Computed values

SnSiO4 in P21212, (010) surface, 4.9 Å film | LDA | electron affinity: 5.4 eV
cinnabar (mercury(II) sulfide) in P3_221, #154, Zn_Hg, 1/12 substitution | PBE0@PBE | computed widest gap near the Fermi level: 2.505 eV | computed gap between filled and empty levels: 2.505 eV; vs experiment: undoped HgS (α (cinnabar, hexagonal), P3121): band gap 2.0 eV
tetragonal Mg4TeSSe2 in I-42m, #121 | PBE | transverse speed of sound in a polycrystal: 2.296 km/s | elastic Debye temperature: 251.8 K
tetragonal TiNiSi2 in P4/mmm, #123, neutral V_Ti, 32-atom cell, μi = μi(pure element) | PBEsol | formation energy: 1.8 eV
orthorhombic TiNbSi2 in Immm, #71, (010) face, thickness t = 8.9 Å | PBEsol | work function: 3.9 eV
tetragonal CoCuAl2 in P4/mmm, #123, (110) face, thickness t = 4.0 Å | PBEsol | density of states within about 0.2 eV of the Fermi level: 0.703 states/eV per atom | largest spin moment on one atom: 0.655 μB
M'-yttrium orthotantalate in P2/c, #13 | HSE06@PBE | computed widest gap near the Fermi level: 5.958 eV | computed gap between filled and empty levels: 5.958 eV; vs experiment: optical gap 5.1 eV (at an unstated temperature, from absorption and luminescence, on a powder)
2H-stannic sulfide in P-3m1, #164 | PBEsol+D3(BJ) | electron effective mass: 0.37 electron masses
WC-type tungsten mononitride | PBE | volume: 10 Å³ per atom; vs experiment: volume 10.23 Å³/atom (diffraction)
lead chloroiodide (PbICl), nanosheet | PBE | computed band gap: 2.7 eV
InGaSeTe, neutral Se vacancy in a sheet, 36-atom cell | PBEsol | height between the outermost atoms: 5.508 Å | mean outward shift of the defect site's first shell of neighbours: -0.160 Å | largest shift of a host atom: 0.259 Å
tetragonal Ag2AlGaSe4 in I-4, #82 | MACE-MPA-0 (machine-learned potential) | transverse speed of sound in a polycrystal: 1.773 km/s | elastic Debye temperature: 201.4 K
trigonal aluminium antimonide (AlSb) in P3m1, #156, +2.25% biaxial strain in the (0001) plane | LDA | lattice constant a: 4.418 Å | lattice constant c: 7.038 Å
monoclinic Sc4AlN5 in C2/m, #12, (100) face, thickness t = 13.6 Å | LDA (remark: doubtful: it includes the strain energy of another functional's geometry) | surface energy: 3.7 J/m²
orthorhombic TiGeSi in F222, #22, (110) face, thickness t = 4.2 Å | PET-OMAD-S (machine-learned potential) | surface energy: 2.0 J/m²
monoclinic HfZrSe4 in C2/m, #12, nanosheet, 1-layer-thick film | optB88-vdW | electron affinity: 5.3 eV